Computed values

Ca2Ag3USe6 in C2/m, #12 was studied in HSE06, where its calculated electronic band gap equals 1.51 eV.

Au6AlBi in P4/mmm, #123 was studied in HSE06, where its calculated electronic band gap equals 0.00 eV.

Within HSE06, NaGdP4O12 in P21/c, #14 is found to have a calculated electronic band gap of 7.67 eV.

Within HSE06, AuAlSe2 in Ibam, #72 is found to have a calculated electronic band gap of 2.03 eV.

Within HSE06, C18H22N2O6 in C2, #5 is found to have a calculated electronic band gap of 2.41 eV.

TaV2Ga in P4/mmm, #123 was studied in r²SCAN, where its calculated electronic band gap equals 0.00 eV.

ScCoRh2B in P4/mmm was studied in r²SCAN, where its calculated electronic band gap equals 0.00 eV.

Within HSE06, PbMgCdCl6 in P-31c, #163 is found to have a calculated electronic band gap of 4.82 eV.

Rb2Ag2SiS4 in C2/c, #15 was studied in HSE06, where its calculated electronic band gap equals 3.53 eV.

POF in Pna21 was studied in HSE06, where its calculated electronic band gap equals 4.77 eV.

RbBeRhSe3 in Cmcm, #63 was studied in HSE06, where its calculated electronic band gap equals 1.01 eV.

Within HSE06, NiMnS4 in Imma, #74 is found to have a calculated electronic band gap of 0.25 eV.

Within HSE06, Pd2PtAg2Au2 in C2/m is found to have a calculated electronic band gap of 0.00 eV.

LiPF in P-3m1, #164 was studied in HSE06, where its calculated electronic band gap equals 2.74 eV.

Sc2ZnSi2 in P4/mbm, #127 was studied in HSE06, where its calculated electronic band gap equals 0.00 eV.

VO2 in C2/m was studied in HSE06, where its calculated electronic band gap equals 1.90 eV. Experimentally, VO2 (phase not stated) has a band gap of 0.6 eV (insulating phase).

Co2CrO5 in C2/c, #15 was studied in HSE06, where its calculated electronic band gap equals 1.53 eV.

Ag4TiTe4 in I-42m, #121 was studied in HSE06, where its calculated electronic band gap equals 1.55 eV.

KAg4Hg3F12 in Im-3, #204 was studied in HSE06, where its calculated electronic band gap equals 0.00 eV.

Within HSE06, Li2MnO2F in P-1, #2 is found to have a calculated electronic band gap of 3.46 eV.

Within r2SCAN+U, V2Si2O7 in P-1, #2 is found to have a calculated electronic band gap of 1.67 eV.

In2AlCrO6 in R3, #146 was studied in HSE06, where its calculated electronic band gap equals 3.46 eV.

Within HSE06, AgAuTe4 in P2/c, #13 is found to have a calculated electronic band gap of 0.00 eV. In experiments on it, the band gap is 0 eV (metallic, no gap).

Within HSE06, HgReO4Cl in C2/m, #12 is found to have a calculated electronic band gap of 4.27 eV.